C6H6IP (space group P21/m), -2.4% uniaxial strain along [010]; HSE06+D3; calculated bandgap energy: 3.6 eV
Nb6PdPt (space group Pm-3); HSE06; calculated bandgap energy: 0.0 eV
ZrTi2SnS8 (space group C2/m); LDA; calculated bandgap energy: 0.0 eV
KAlTe2 (space group P42/m); evGW0@PBEsol; calculated bandgap energy: 3.6 eV
Sr3SiO (space group Pnma); LDA; calculated bandgap energy: 0.2 eV [expt.: band gap 0.84 eV (powder, diffuse reflectance)]
MnFe3B4 (space group Pmm2); mBEEF; calculated bandgap energy: 0.0 eV
C2H9N4Te4P (space group Cc); r²SCAN; calculated bandgap energy: 1.4 eV
BaIrPbO6 (space group P312); revTPSS; calculated bandgap energy: 0.0 eV
ordered In0.5Al0.5Te (space group R-3m); PBEsol; calculated bandgap energy: 0.0 eV
ordered Ga0.5In0.5P0.5As0.5 (space group Pmm2); B1WC; calculated bandgap energy: 1.1 eV
Zr2TaC2 (space group C2/c); r²SCAN; calculated bandgap energy: 0.0 eV
C22H18B2 (space group P21/c), at 2 GPa; r2SCAN0; calculated bandgap energy: 3.5 eV
La3RuSn (space group Pm-3m), at 1 GPa; HSE12s; calculated bandgap energy: 0.0 eV
Ca2RuBiO6 (space group C2/m); r²SCAN; calculated bandgap energy: 0.3 eV
ordered Mg0.375Hg0.125Zn0.5Se (space group P3m1), -2% biaxial strain in the (0001) plane; PBEsol; calculated bandgap energy: 0.5 eV
TaCr8 (space group I4/mmm); BLYP; calculated bandgap energy: 0.0 eV
Nb5Ga2C3 (space group R-3m); PBEsol+DMFT; calculated bandgap energy: 0.0 eV
ordered GaTe0.5Se0.25S0.25 (space group Pm), -1% uniaxial strain along [010]; Hartree-Fock; calculated bandgap energy: 6.7 eV
CsCd4Bi3 (space group P4/mmm), -1.2% uniaxial strain along [110]; HSE06; calculated bandgap energy: 0.0 eV
RhCo2Ni (space group Pmm2), -0.75% biaxial strain in the (001) plane; LDA; calculated bandgap energy: 0.0 eV
WIrCoCu (space group F-43m), at 2 GPa; HSE06; calculated bandgap energy: 0.0 eV
InGaS3 (space group Cmc21); DD-RSH-CAM; calculated bandgap energy: 3.3 eV [expt.: InGaS3 (P61): band gap 2.73 eV (imaging spectroscopic ellipsometry)]
SrCaCuP2 (space group Cmc21); HSE06; calculated bandgap energy: 0.0 eV
ordered Hg0.2Mg0.8S (space group I-4); DSH; calculated bandgap energy: 4.1 eV